{"compound": "Sr4PbS5", "space_group": "I4/mmm", "method": "PBEsol", "volume per atom [Å³/atom]": 27}
{"compound": "NaLiZnTe2", "space_group": "I-4m2", "method": "DD-RSH-CAM", "calculated minimum direct band gap [eV]": 2.405}
{"compound": "LiYBr4", "space_group": "P2/m", "system": "-1% uniaxial strain along [010]", "method": "HSEsol", "calculated energy gap [eV]": 4.2}
{"compound": "Sc4ZnC2Pb", "space_group": "P-6m2", "method": "r2SCAN", "mass per unit volume [g cm⁻³]": 5.478, "average nearest-neighbour interatomic distance [Å]": 2.499, "unit-cell edge length a [Å]": 3.352, "unit-cell edge length c [Å]": 14.85, "average of the 12 shortest interatomic distances from the Zn site [Å]": 3.214}
{"compound": "Fe3Zn", "space_group": "Fm-3m", "method": "PBEsol+DMFT", "maximum long-time d-shell magnetic moment in the paramagnetic phase [μB]": 2.162, "maximum equal-time d-shell moment [μB]": 2.501}
{"compound": "LaInCaTe3", "space_group": "Cmcm", "method": "PBEsol", "average electron effective mass [m₀]": 0.30}
{"compound": "Pb2HfO4", "space_group": "#139", "method": "PBEsol", "volume per atom [Å³/atom]": 15}
{"compound": "NbSn2S5Se", "space_group": "#156", "system": "under uniaxial strain of -2.25% in the [11-20] direction", "method": "rev-vdW-DF2", "volume per atom [Å³/atom]": 22}
{"compound": "Fe3Si", "space_group": "Fm-3m", "system": "-4.5% uniaxial strain along [111]", "method": "HSE06", "density of states within about 0.2 eV of the Fermi energy [states/eV per atom]": 0.222, "spin polarisation near the Fermi level [%]": 4.91, "max. atomic spin moment m_s [μB]": 2.927, "experimental value": "unstrained Fe3Si (Fm-3m): ordered moment 2.4 μB (for Fe)"}
{"compound": "ZrSnSi2O8", "space_group": "#82", "system": "+3% (001) biaxial strain", "method": "LDA", "average electron effective mass [m₀]": 0.48}
{"compound": "Cd6S3SeTe2", "space_group": "#8", "method": "PET-MAD-S 1.6 (machine-learned potential)", "lowest zone-center optical phonon frequency (negative if imaginary) [cm-1]": 23.73}
{"compound": "tritungsten carbide", "space_group": "#62", "system": "in the Cr3C lattice", "method": "HISS", "calculated energy gap [eV]": 0.0}